Relaxed structures from a DFT study of Na on W's site in WSe2 (P63/mmc)

They can include metastable forms and reference structures, such as a clean host or a free molecule. Learned potentials proposed many of the starting structures, and made any amorphous part.

A periodic cell (NaSe36W17, charge -3), relaxed in DD-RSH-CAM:
54
Lattice="9.9001 0 0 4.95 8.5737 0 0 0 13.1509" pbc="T T T"
Se 1.764 0.873 1.599
Se 4.934 0.949 1.621
Se 8.127 0.88 1.603
Se 3.299 3.818 1.649
Se 9.89 3.942 1.602
Se 8.286 6.679 1.581
Se 11.529 6.658 1.598
Se 6.628 3.811 1.655
Se 4.958 6.716 1.667
W 3.336 1.898 3.282
W 6.535 1.881 3.283
Na 9.897 1.902 3.288
W 4.962 4.778 3.284
W 11.551 4.82 3.284
W 8.264 4.87 3.283
W 6.72 7.578 3.283
W 9.891 7.597 3.282
W 13.112 7.573 3.283
Se 4.935 0.945 4.945
Se 3.298 3.818 4.918
Se 6.628 3.81 4.91
Se 4.96 6.715 4.902
Se 1.766 0.87 4.966
Se 8.126 0.876 4.966
Se 9.891 3.941 4.968
Se 8.285 6.68 4.984
Se 11.53 6.657 4.967
Se 3.298 1.905 8.2
Se 6.601 1.903 8.2
Se 9.9 1.905 8.204
Se 4.95 4.765 8.205
Se 8.252 4.762 8.199
Se 11.547 4.761 8.196
Se 6.6 7.622 8.201
Se 9.9 7.624 8.208
Se 13.197 7.623 8.199
W 1.658 0.954 9.861
W 4.952 0.966 9.861
W 8.25 0.954 9.86
W 3.299 3.812 9.86
W 6.606 3.811 9.86
W 9.904 3.82 9.86
W 4.953 6.676 9.86
W 8.248 6.668 9.86
W 11.56 6.665 9.86
Se 3.296 1.903 11.524
Se 6.601 1.901 11.523
Se 9.9 1.905 11.516
Se 4.95 4.762 11.516
Se 8.25 4.761 11.52
Se 11.549 4.761 11.522
Se 6.601 7.623 11.522
Se 9.902 7.619 11.514
Se 13.198 7.623 11.522

A periodic cell (NaSe36W17, charge -1, net moment 2 μB), relaxed in DD-RSH-CAM:
54
Lattice="9.9001 0 0 4.95 8.5737 0 0 0 13.1509" pbc="T T T"
Se 1.768 0.869 1.588
Se 4.955 0.945 1.621
Se 8.143 0.885 1.582
Se 9.886 3.962 1.595
Se 8.275 6.687 1.587
Se 11.537 6.678 1.611
Se 3.282 3.804 1.657
Se 6.629 3.801 1.658
Se 4.954 6.696 1.654
W 3.331 1.857 3.282
W 6.559 1.861 3.289
Na 9.906 1.91 3.286
W 4.953 4.764 3.284
W 11.522 4.825 3.286
W 8.269 4.858 3.285
W 6.687 7.587 3.284
W 9.896 7.617 3.284
W 13.135 7.6 3.28
Se 4.948 0.942 4.948
Se 3.282 3.802 4.912
Se 6.627 3.803 4.916
Se 4.953 6.698 4.911
Se 1.766 0.866 4.978
Se 8.14 0.888 4.987
Se 9.89 3.963 4.978
Se 8.275 6.686 4.982
Se 11.541 6.682 4.957
Se 3.299 1.904 8.203
Se 6.599 1.903 8.202
Se 9.9 1.904 8.202
Se 4.948 4.763 8.204
Se 8.249 4.762 8.202
Se 11.549 4.762 8.201
Se 6.598 7.621 8.204
Se 9.9 7.622 8.207
Se 13.199 7.621 8.202
W 1.655 0.956 9.86
W 4.954 0.96 9.86
W 8.253 0.956 9.859
W 3.303 3.814 9.859
W 6.604 3.813 9.859
W 9.904 3.816 9.858
W 4.953 6.673 9.86
W 8.252 6.671 9.859
W 11.557 6.671 9.859
Se 3.298 1.904 11.518
Se 6.6 1.904 11.517
Se 9.899 1.905 11.517
Se 4.949 4.761 11.515
Se 8.249 4.761 11.514
Se 11.549 4.762 11.515
Se 6.599 7.62 11.517
Se 9.9 7.62 11.512
Se 13.198 7.621 11.517

A periodic cell (NaSe36W17, charge +1, net moment 2 μB), relaxed in DD-RSH-CAM:
54
Lattice="9.9001 0 0 4.95 8.5737 0 0 0 13.1509" pbc="T T T"
Se 8.286 6.694 1.543
Se 1.788 0.818 1.589
Se 4.969 0.931 1.597
Se 8.194 0.915 1.623
Se 6.614 3.81 1.647
Se 9.861 4.013 1.582
Se 4.952 6.667 1.641
Se 11.537 6.706 1.594
Se 3.24 3.777 1.67
W 3.342 1.807 3.288
W 6.562 1.875 3.286
Na 9.985 1.973 3.286
W 4.936 4.748 3.284
W 8.214 4.91 3.288
W 11.483 4.858 3.281
W 6.694 7.511 3.281
W 9.898 7.626 3.284
W 13.158 7.591 3.283
Se 8.194 0.912 4.946
Se 3.238 3.78 4.899
Se 6.613 3.809 4.924
Se 4.953 6.668 4.925
Se 1.789 0.82 4.979
Se 4.97 0.93 4.974
Se 9.858 4.017 4.987
Se 8.282 6.7 5.025
Se 11.538 6.704 4.972
Se 3.297 1.901 8.206
Se 6.598 1.902 8.207
Se 9.899 1.903 8.205
Se 4.945 4.759 8.206
Se 8.245 4.761 8.206
Se 11.547 4.76 8.205
Se 6.596 7.617 8.208
Se 9.898 7.62 8.21
Se 13.199 7.62 8.205
W 1.653 0.955 9.86
W 4.954 0.959 9.86
W 8.256 0.957 9.859
W 3.302 3.813 9.86
W 6.603 3.814 9.859
W 9.903 3.815 9.858
W 4.953 6.672 9.86
W 8.251 6.67 9.859
W 11.556 6.671 9.859
Se 3.296 1.903 11.514
Se 6.6 1.903 11.514
Se 9.898 1.905 11.514
Se 4.945 4.76 11.513
Se 8.246 4.762 11.511
Se 11.547 4.762 11.513
Se 6.596 7.617 11.512
Se 9.899 7.619 11.509
Se 13.196 7.62 11.513

A periodic cell (NaSe36W17, charge -2, net moment 3 μB), relaxed in DD-RSH-CAM:
54
Lattice="9.9001 0 0 4.95 8.5737 0 0 0 13.1509" pbc="T T T"
Se 1.758 0.879 1.581
Se 4.962 0.939 1.607
Se 8.161 0.9 1.583
Se 9.889 3.95 1.582
Se 8.271 6.686 1.6
Se 11.54 6.689 1.604
Se 3.272 3.797 1.666
Se 6.62 3.805 1.66
Se 4.954 6.689 1.662
W 3.347 1.843 3.283
W 6.551 1.863 3.285
Na 9.914 1.917 3.285
W 4.945 4.759 3.284
W 8.265 4.844 3.284
W 11.519 4.839 3.285
W 6.675 7.593 3.285
W 9.904 7.624 3.284
W 13.136 7.598 3.284
Se 3.272 3.796 4.902
Se 6.62 3.806 4.908
Se 4.953 6.689 4.908
Se 1.758 0.877 4.987
Se 4.96 0.938 4.962
Se 8.16 0.901 4.987
Se 9.892 3.95 4.987
Se 8.272 6.683 4.969
Se 11.542 6.69 4.964
Se 3.299 1.903 8.204
Se 6.601 1.902 8.203
Se 9.9 1.905 8.204
Se 4.948 4.763 8.205
Se 8.25 4.761 8.203
Se 11.548 4.762 8.201
Se 6.597 7.622 8.204
Se 9.899 7.621 8.209
Se 13.2 7.624 8.201
W 1.655 0.955 9.86
W 4.954 0.961 9.861
W 8.253 0.956 9.86
W 3.302 3.813 9.859
W 6.603 3.812 9.859
W 9.903 3.817 9.859
W 4.952 6.673 9.86
W 8.249 6.67 9.86
W 11.558 6.67 9.859
Se 3.298 1.903 11.518
Se 6.603 1.903 11.519
Se 9.9 1.905 11.515
Se 4.949 4.761 11.514
Se 8.249 4.761 11.515
Se 11.549 4.762 11.515
Se 6.599 7.622 11.517
Se 9.9 7.619 11.51
Se 13.198 7.623 11.517

A periodic cell (NaSe36W17, net moment 3 μB), relaxed in DD-RSH-CAM:
54
Lattice="9.9001 0 0 4.95 8.5737 0 0 0 13.1509" pbc="T T T"
Se 1.779 0.857 1.595
Se 4.957 0.94 1.607
Se 8.16 0.891 1.614
Se 9.89 3.983 1.594
Se 4.965 6.687 1.649
Se 8.288 6.696 1.584
Se 11.539 6.691 1.598
Se 3.292 3.809 1.656
Se 6.636 3.811 1.653
W 3.344 1.869 3.287
W 6.561 1.878 3.287
Na 9.957 1.951 3.288
W 4.964 4.766 3.287
W 11.537 4.836 3.287
W 8.274 4.872 3.288
W 6.693 7.574 3.286
W 9.909 7.626 3.287
W 13.153 7.582 3.287
Se 3.292 3.809 4.918
Se 6.636 3.81 4.922
Se 4.966 6.688 4.924
Se 1.781 0.856 4.979
Se 4.958 0.938 4.968
Se 8.16 0.889 4.96
Se 9.89 3.982 4.981
Se 8.287 6.697 4.99
Se 11.54 6.689 4.976
Se 3.311 1.911 8.208
Se 6.611 1.911 8.208
Se 9.912 1.911 8.206
Se 4.961 4.769 8.207
Se 8.26 4.769 8.207
Se 11.561 4.768 8.206
Se 6.61 7.626 8.209
Se 9.911 7.628 8.211
Se 13.212 7.628 8.208
W 1.666 0.964 9.863
W 4.966 0.966 9.863
W 8.268 0.964 9.863
W 3.316 3.821 9.863
W 6.616 3.821 9.863
W 9.916 3.822 9.861
W 4.966 6.679 9.863
W 8.264 6.678 9.862
W 11.568 6.678 9.862
Se 3.31 1.911 11.518
Se 6.612 1.911 11.518
Se 9.911 1.912 11.519
Se 4.961 4.768 11.518
Se 8.261 4.769 11.517
Se 11.561 4.769 11.517
Se 6.611 7.626 11.517
Se 9.912 7.627 11.514
Se 13.211 7.627 11.517
